Within r2SCAN0, C14 ScMn2 (P63/mmc) is found to have a total magnetic moment per atom of 0.01 μ_B/atom. perovskite HoCoO<sub>3</sub> was studied in vdW-DF3-opt2, where its lattice constant a equals 5.463 Å, its b equals 7.316 Å and its lattice parameter c equals 5.072 Å. As measured, HoCoO3 (Pnma) has a = 5.416, b = 7.375, c = 5.144 Å (diffraction, on the paper's own axes). Within vdW-DF-cx, Cs2CuNbSe4 (Fddd) is found to have a lattice constant a of 5.761 Å, a b of 14.359 Å and a lattice parameter c of 25.139 Å. As measured, it has a = 5.804, b = 14.486, c = 25.418 Å (293 K, diffraction, on the paper's own axes). Within MS2, B2 ScRu (Pm-3m, #221) is found to have a lattice constant a of 3.192 Å. Measurements on it find a = 3.203 Å (diffraction). Within PBE+D3, BaMnO<sub>3</sub> (P6<sub>3</sub>mc, #186) is found to have a cell volume per atom of 13.5 Å^3/atom. When BaMnO3 (P63/mmc) is measured, the volume is 13.54 Å³/atom (diffraction). Within r2SCAN0, monoclinic TlGaSe<sub>2</sub> is found to have a lattice constant a of 10.839 Å, a b of 10.795 Å, a lattice parameter c of 15.832 Å and a β angle of 99.73 °. Measurements on TlGaSe2 (C2/c) find a = 10.772, b = 10.771, c = 15.636 Å (monoclinic layered, literature crystal structure, on the paper's own axes). MoPt2-type VPt<sub>2</sub> was studied in MS2 (remark: in its own antiferromagnetic order), where its total magnetic moment per atom equals 0.00 μ_B/atom. Within vdW-DF-cx, rock-salt PbSe (Fm-3m, #225) is found to have a cell volume per atom of 28.6 Å^3/atom. As measured, it has a volume of 28.67 Å³/atom (298 K, diffraction). B12H10O24Zn (P21/c) (after r2SCAN+rVV10 structural relaxation) was studied in HSE06 with spin-orbit coupling, where its calculated E<sub>g</sub> (direct) equals 7.93 eV. pyrochlore Y<sub>2</sub>Ti<sub>2</sub>O<sub>7</sub> was studied in revPBE+D3, where its K<sub>0</sub> equals 190 GPa. When it is measured, the bulk modulus is 204 GPa (high-pressure X-ray diffraction). TaNi3 (P21/m) was studied in vdW-DF-cx, where its cell volume per atom equals 11.9 Å^3/atom. Experimentally, TaNi3 (Pmmn) has a volume of 12.22 Å³/atom (diffraction). Within AM05, θ-Fe4Al13 (C2/m) is found to have a ΔH<sub>f</sub> of -0.32 eV per atom. Within HSE06 hybrid DFT, AlB2-type MgB<sub>2</sub> (P6/mmm, #191) is found to have a lattice constant a of 3.072 Å and a lattice parameter c of 3.494 Å. Measurements on MgB2 (P6/mmm) find a = 3.086, c = 3.524 Å (hexagonal). Within r2SCAN0, Ca<sub>3</sub>Cr<sub>2</sub>Si<sub>3</sub>O<sub>12</sub> garnet is found to have a calculated E<sub>g</sub> (direct) of 7.00 eV. Within DFT (PBE), BiSbTeSe2 (R3m) is found to have an ion-clamped dielectric constant of 19.7. In the lab, BiSbTeSe2 (alloy, R-3m) shows an electronic permittivity of 35 (in the basal plane, infrared reflectance and interference fringes). K<sub>2</sub>AgIn<sub>3</sub>Se<sub>6</sub> (C2/c, #15) (lattice parameters and atomic positions from r2SCAN+rVV10) was studied in G0W0@HSE06, where its calculated E<sub>g</sub> (direct) equals 2.74 eV.